When a W atom occupying a Nb lattice site in NbSi₂ (P3₁12, no. 151) (1 of 9 replaced) is calculated with LDA, the average DOS within approximately ±0.4 eV of the Fermi level is 0.322 states/eV per atom.

We ran TM on TiNbTe (P4/nmm, no. 129) and found that its calculated band gap Eg is 0.00 eV.

We ran BEEF-vdW on Li substituting for Mg in Ca4MgAu (F-43m) (1 in 4) (remark: doubtful: it includes the strain energy of another functional's geometry) and found that its energy of substitution is 0.22 eV.

When an O atom occupying a N lattice site (site 2 of 3) in Hf₃Zr₂TiN₆ (P3̄m1, no. 164) (1 of 24 replaced) is calculated with r2SCAN, the a is 3.184 Å, the cell parameter along the c axis is 15.64 Å, the average bond length at the dopant site (6 nearest neighbors) is 2.342 Å and the ΔV_atom/V_atom is 0.086 %.

When Ti6Rh7Al16 (Fm-3m) is calculated with PBEsol, the average DOS within approximately ±0.4 eV of the Fermi level is 0.559 states/eV per atom.

When Hf substituting for W (6-fold site) in Zr3W3Al2C4 (P-3m1) (1 in 12) is calculated with PBEsol (remark: doubtful), the energy of substitution is -2.05 eV.

When a neutral Ta-on-Ru antisite (next to 10 Ru and 2 Ta) in TaRu5 (C2/c) (36-atom cell, Ru-rich) is calculated with r2SCAN, the ΔEf is 0.06 eV.

In experiments on FePO4 (Pnma), the ordered moment is 4.15 μB (for Fe, at 2 K, by neutron diffraction, on a powder). We ran vdW-DF2 on FePO4 (C2221) (remark: not the ground state) and found that its largest on-site spin moment is 3.940 Bohr magnetons.

We ran rev-vdW-DF2 on a (1 0 0)-oriented surface of CoPt₃Ni₂ (C2/m, no. 12) (19.4 Å thick) and found that its average DOS within approximately ±0.2 eV of the Fermi level is 1.405 states/eV per atom, its spin polarisation in the vicinity of the Fermi level is -60.72 % and its largest on-site spin moment is 1.935 Bohr magnetons.

When Rh2Co3 (I4/mmm) is calculated with SevenNet-0 (machine-learned potential), the formation energy is 0.04 eV per atom.

When AgZnInSe3 (Cm) is calculated with HSE06, the minimum distance between any two atoms is 2.428 Å.

When a (0001)-oriented film of Fe (~8 Å thick, outermost Fe replaced by Ni) is calculated with PBEsol, the net magnetization is 1.51 Bohr magnetons per atom.